DFT results

## TiMoGe in P-62m
DFT-PBEsol results
formation energy: -0.5 eV atom⁻¹

## BiSb3Te6, sheet, +1.5% biaxial strain in its plane
PBEsol+D3(BJ) results
conduction-band effective mass: 0.09 m₀

## Cd2Zn2S3Se in P3m1, under biaxial strain of +1% in the (0001) plane
r2SCAN+rVV10 results
energy relative to the unstrained structure: 1.578 meV/atom
avg. in-plane stress (+ = tension): 1.086 GPa

## bcc tantalum, under biaxial strain of +3% in the (110) plane
DFT-PBEsol results
N(E) within ~0.2 eV of E_F: 1.421 states/eV per atom
Fermi velocity averaged over the Fermi surface: 5.642 10⁵ m/s
avg. in-plane stress (+ = tension): 7.404 GPa

## Bi2CoFeO6 in R3
DFT-PBEsol results
mean atomic volume: 11 A^3/atom

## antifluorite magnesium germanide
DFT-PBE results
remark: without LO-TO splitting
highest optical phonon frequency at Γ: 248 1/cm

## MgAlSe2I in P2/m
B3LYP results
calculated E_gap: 2.4 eV

## AlIn2GaO6 in R3
MACE-MPA-0 (machine-learned potential) results
frequency of the lowest Γ-point optical mode (negative values denote imaginary frequencies): 134.5 1/cm

## Si5Ge2Sn3 in Cm, under biaxial strain of +3% in the (001) plane
DFT-PBEsol results
unit cell dimension a: 22.05 Å
cell length b: 4.201 Å
c: 5.624 Å
D_calc: 4.248 g cm⁻³
mean nearest-neighbour (NN) spacing: 2.477 Å
shortest Sn nearest-neighbour distance: 2.584 Å

## Al2InGaO6 in P-3m1, +2.25% uniaxial strain along [0001]
DFT (LDA) results
mean atomic volume: 10 A^3/atom

## wurtzite aluminum nitride, -0.5% [0001] uniaxial strain
DFT-PBEsol results
remark: without LO-TO splitting
highest optical phonon frequency at Γ: 718 1/cm
experiment: AlN (F-43m): highest zone-centre phonon 646 cm⁻¹ (film, infrared spectroscopic ellipsometry)

## SbVN2Cl2, two-dimensional structure
DFT (LDA) results
WF: 5.9 eV

## HfGe2Si3N8 in C2, -3% (001) biaxial strain, out-of-plane dimension fixed
DFT-r2SCAN results
remark: doubtful
hole eff. mass (directional harmonic avg.): 1.429 m₀

## VHfSi2 in Pmmm, lattice parameters set to VTiSi2 values
DFT (LDA) results
calculated E_gap: 0.0 eV

## In3GaN4 in P63mc, under biaxial strain of +1% in the (10-10) plane
DFT (LDA) results
remark: doubtful: the gap is so narrow that the bands may be crossed or inverted
calculated minimum direct band gap: 0.110 eV

## BaVOF4 in Fdd2
PBE+U results
mean atomic volume: 15 A^3/atom
experiment: volume 14.40 Å³/atom (diffraction)

## NbSnS4, two-dimensional structure
DFT-r2SCAN results
WF: 5.6 eV

## HfSn3O8 in C222, lattice parameters set to HfTi3O8 values
PBEsol+U results
conduction-band effective mass: 0.36 m₀

## Cu6SeTe5 in P3m1, under 1.5 GPa
MACE-MPA-0 (machine-learned potential) results
mean atomic volume: 23 A^3/atom

## CrMnO4 in Cmmm, under 5 GPa
DFT (LDA) results
N(E) within ~0.2 eV of E_F: 0.481 states/eV per atom
spin polarization around the Fermi energy: -56.10 %
maximum local spin moment: 2.008 μB

## barium oxide (BaO) in P4/nmm
DFT-PBE results
remark: doubtful
hole eff. mass (directional harmonic avg.): 1.572 m₀

## CoNiAl2 in Cmcm, under biaxial strain of +1% in the (001) plane
MACE-MPA-0 (machine-learned potential) results
mean atomic volume: 12 A^3/atom

## RuCo in P3m1, +2% biaxial strain in the (0001) plane, other dimensions held
DFT-PBEsol results
N(E) within ~0.2 eV of E_F: 1.107 states/eV per atom
spin polarization around the Fermi energy: -4.09 %
maximum local spin moment: 1.498 μB
energy relative to the unstrained structure: 19.47 meV/atom
avg. in-plane stress (+ = tension): 12.31 GPa

## RuIr2TaO8 in Cmm2
PET-OMat-S (machine-learned potential) results
bulk modulus B: 243 GPa